Simulation summary

compound	space group	system	method	remark	result	expt.
Zn3Hg2S4Se	I-4m2	-	r2SCAN meta-GGA	-	volume 22.6 Å3/atom	-
Ba3ScTi2O9	P-3m1	in the Ba3ScMn2O9 lattice	TM	-	calculated bandgap energy 0.00 eV	-
C8H18N2Te4	C2/m	+1.5% equibiaxial strain in (100)	HSE06+D3(BJ)	-	me* 1.17 m0	-
Bi2TeO6	Cmce	uniaxial strain ε = +1% along [010]	DFT (PBEsol)	-	E_strain 0.325 meV per atom; applied uniaxial stress (σ > 0 for tension) 1.086 GPa	-
Ti4Se3S	C2	-	SCAN+rVV10	-	volume 16.3 Å3/atom	-
HfWSe4	P-3m1	-	rVV10	-	volume 23.4 Å3/atom	-
PtNi6Ge	P-6m2	in the ferromagnetic phase	rMS-RPBEl	-	magnetic moment per atom 0.38 μB/atom	-
Ta4Mo2C3	P3m1	-	HSE06 hybrid DFT	-	electronic DOS in a window of about ±0.2 eV centered on the Fermi energy 0.267 states/eV per atom	-
nickel oxide (NiO)	R-3m	uniaxial strain ε = -0.75% along [1-100]	TM	-	calculated bandgap energy 1.57 eV	unstrained NiO (R-3m): band gap = 4.0 eV (powder, O K-edge x-ray emission and absorption)
I	I4/mmm	-	GW (G₀W₀@PBE)	-	electronic DOS in a window of about ±0.2 eV centered on the Fermi energy 0.478 states/eV per atom	-
Sc4SnBiTe2	P2/m	-	r2SCAN meta-GGA	-	volume 26.1 Å3/atom	-
VRuFeIn	F-43m	-	HSE06 hybrid DFT	-	vL (polycrystal) 6.191 km s⁻¹; polycrystalline transverse sound velocity 3.419 km s⁻¹; θD^el 472.0 K	-
Pt2AgCuAl6	P3m1	-	DFT-LDA	doubtful: it includes the strain energy of another functional's geometry	formation energy per atom -0.56 eV per atom	-
CdPb2Br6	R-3m	-	rVV10	-	me* 0.38 m0	-
BiBr3	R-3	-	MACE-MPA-0+D3(BJ) (machine-learned potential)	-	modulus of rigidity (Hill average) 5.90 GPa; E_VRH 15.06 GPa; second-order elastic constant C11 21.20 GPa; second-order elastic constant C12 9.20 GPa; second-order elastic constant C13 5.81 GPa; second-order elastic constant C33 18.15 GPa	-
BaMgCu2P2	P-3m1	-3% equibiaxial strain in (10-10)	DFT (PBEsol)	-	volume 17.5 Å3/atom	-